## trigonal ordered Cd0.75Hg0.25S (#156), ε_[11-20] = +2%, uniaxial
PBE0@PBE results
calculated band gap Eg: 2.1 eV

## orthorhombic tantalum pentoxide (Ta2O5) (#59)
HSE06@PBE results
calculated band gap Eg: 4.1 eV
measured: Ta2O5 (phase not stated): band gap 4.0 eV

## tetragonal ordered Hf0.75Ti0.25O2 (#115), at 16 GPa
PBE0 results
calculated band gap Eg: 4.6 eV

## trigonal MgCd2O3 (#164), (0001) in-plane biaxial strain of +2%, no out-of-plane cell relaxation
PBEsol results
calculated band gap Eg: 0.5 eV

## GaTaO4 (Cmc21)
PBE results
calculated band gap Eg: 2.4 eV
measured: GaTaO4 (P2/c): band gap 4.61 eV (powder, diffuse reflectance)

## Li3Hg (Pm-3m), on the lattice of Ag3Hg
PBE results
calculated band gap Eg: 0.0 eV

## CsLaHf2O6 (P4/mmm)
PBEsol results
calculated band gap Eg: 3.1 eV

## wurtzite-derived β-copper gallium oxide
GLLB-SC results
calculated band gap Eg: 1.0 eV
measured: band gap 1.47 eV (powder, diffuse reflectance absorption edge)

## MgCdZn4O6 (P2/m), +1.6% biaxial strain in the (001) plane
HSE06@PBE results
calculated band gap Eg: 2.2 eV

## rhombohedral ScAl3O6 (#146)
GW (G₀W₀@PBE) results
calculated band gap Eg: 8.0 eV

## Zn2Ga3AlO8 (R-3m)
PBE0@PBE results
calculated band gap Eg: 5.4 eV

## hexagonal ordered Ta0.5Nb0.5C (#187), +2.4% (11-20) biaxial strain
PBEsol results
calculated band gap Eg: 0.0 eV